Calculated properties

Formula, Symmetry, Case, expt., Functional, Remark, Highest optical phonon frequency at Γ [cm⁻¹]
monoclinic SnHfS₄, C2/m, -, -, rev-vdW-DF2, without LO-TO splitting, 324
tetragonal VCu₂AgSe₄, P-42m, -, -, DFT-r2SCAN, without LO-TO splitting, 340
rhombohedral scandia, R-3, -, "Sc2O3 (Ia-3): highest zone-centre phonon = 669 cm⁻¹ (powder, Raman)", DFT-PBEsol, without LO-TO splitting, 647
orthorhombic W₂RuC₂N, Amm2, -, -, PET-OMAD-S (machine-learned potential), without LO-TO splitting, 709
rhombohedral SnPb₃Se₄, R-3m, -, -, DFT-r2SCAN, without LO-TO splitting, 156
stannite SnHgCu₂S₄, -, -2% [110] uniaxial strain, -, DFT-r2SCAN, without LO-TO splitting, 347
cubic Ca₃GeO₅, P-43m, -, -, DFT-r2SCAN, without LO-TO splitting, 789
hexagonal Mo₃NbSe₈, P-6m2, -, -, GFN1-xTB (tight binding), doubtful: it relaxed to a cell whose proportions differ from the given one's by over 8%; without LO-TO splitting, 295
orthorhombic ScCuSe₂, Pmm2, under 0.5 GPa pressure, -, rVV10, without LO-TO splitting, 283
orthorhombic GaAlNi, Amm2, fixed NiZnGa cell, -, DFT-r2SCAN, without LO-TO splitting, 396
orthorhombic RuZr₂Si₂, Immm, +1% [001] uniaxial strain, -, DFT-HSE06, without LO-TO splitting, 443
orthorhombic AlCdB₄, Immm, -, -, SevenNet-l3i5 (machine-learned potential), without LO-TO splitting, 853